First-principles data

Cr3AlMg2S8 in R-3m, #166 / DFT-r2SCAN / rigidity modulus: 37 GPa / E: 98 GPa
calcium magnesium silicide in Pnma, #62 / r2SCAN+rVV10 / V/N: 23 Å³/atom [observed: volume 22.68 Å³/atom (100 K, diffraction)]
Hg3TeSe2 in Cc, #9 / r2SCAN+rVV10 / heat of formation: -0.2 eV atom⁻¹
Sc5Sb3S in P63/mcm / DFT-r2SCAN / heat of formation: -1.3 eV atom⁻¹
AlFeMn in P63/mmc, #194 / DFT-r2SCAN / crystallographic density Dx: 5.71 g/cm^3 / energy relative to competing phases: 68 meV per atom / cohesion energy: 3.99 eV atom⁻¹ / N(EF): 0.27 per eV per atom
In2Co21B6 in Fm-3m, #225 / DFT-r2SCAN / rigidity modulus: 72 GPa / E: 193 GPa
HfNb3 in Fm-3m / derived from ABINIT (r2SCAN) and from the RPA on formation and cohesion (on r2SCAN's orbitals) / RPA–DFT formation energy discrepancy: 0.003 eV atom⁻¹
VPtO4 in Cmmm, #65, start: HSE06 / DFT (HSE06) / bandgap of the HSE06 calculation used as input to G0W0: 1.30 eV
MgRhSb in F-43m / DFT-r2SCAN / heat of formation: -0.6 eV atom⁻¹
ZnCuAgGeTe4 in I-4, #82 / DFT-HSE06 / B (HSE06): 47 GPa / shear modulus (HSE06): 21 GPa / Young's modulus E from the HSE06 hybrid functional: 56 GPa
ThCr2Si2-type Co2BaAs2 in I4/mmm, #139 / DFT-r2SCAN / highest Γ-point phonon frequency without LO–TO splitting: 267 cm⁻¹
Al2Zn3Te6 in R3, #146 / r2SCAN+rVV10 / total magnetic moment per atom: 0.0 μB per atom